## Ba2ZrTiO6 [Fm-3m, #225]
MACE-MPA-0 (machine-learned potential) results
cell volume per atom: 14 Å³ per atom

## lithium fluoride [F-43m, #216]
LDA results
total energy with respect to the NaCl-type structure: 59.50 meV per atom

## K2PbBrF6 [Fm-3m]
PET-MAD-S 1.6 (machine-learned potential) results
formation energy: -2.1 eV per atom

## CuCNSe [R3m, #160]
PBE+D3 results
calculated min. direct gap: 2.070 eV

## pretulite (scandium phosphate), +1% biaxial strain in the (001) plane
PBE results
E_strain: 1.149 meV per atom
average in-plane normal stress (+ tensile, − compressive): 2.075 GPa

## wurtzite InAs [P63mc]
PET-OMat-S+D3(BJ) (machine-learned potential) results
cell volume per atom: 29 Å³ per atom
experimental value: InAs (F-43m): volume = 27.79 Å³/atom (diffraction)

## ZrTiGe2 [P-6m2, #187], started as P-6m2
PET-OMAD-S (machine-learned potential) results
cell volume per atom: 18 Å³ per atom

## NaGaSSe, two-dimensional (2D) nanosheet
PBE results
remark: doubtful
work function φ: 5.0 eV